We ran r2SCAN+U on Mn5Sn(PO4)6 in P1 and found that its volume is 12.3 Å³ per atom.
We ran r2SCAN on La5Ni2In in I4/mcm and found that its volume is 28.5 Å³ per atom.
When C6H19N7O4 in P-1 is calculated with r2SCAN+rVV10, the volume is 8.8 Å³ per atom. In experiments on it, the volume is 9.58 Å³/atom (150 K, diffraction).
We ran r2SCAN+rVV10 on Cs2KTl3Cl6 in C2/m and found that its volume is 33.5 Å³ per atom.
When Y2AgAu in P4/mmm is calculated with r2SCAN, the volume is 23.4 Å³ per atom.
We ran r2SCAN+rVV10 on Eu2AsBr in R-3m and found that its volume is 29.6 Å³ per atom.
We ran r2SCAN on ordered K1.5Na0.5SnO3 in C2/m and found that its volume is 14.1 Å³ per atom.
We ran r2SCAN+rVV10 on InHfTe2 in P-3m1 and found that its volume is 29.4 Å³ per atom.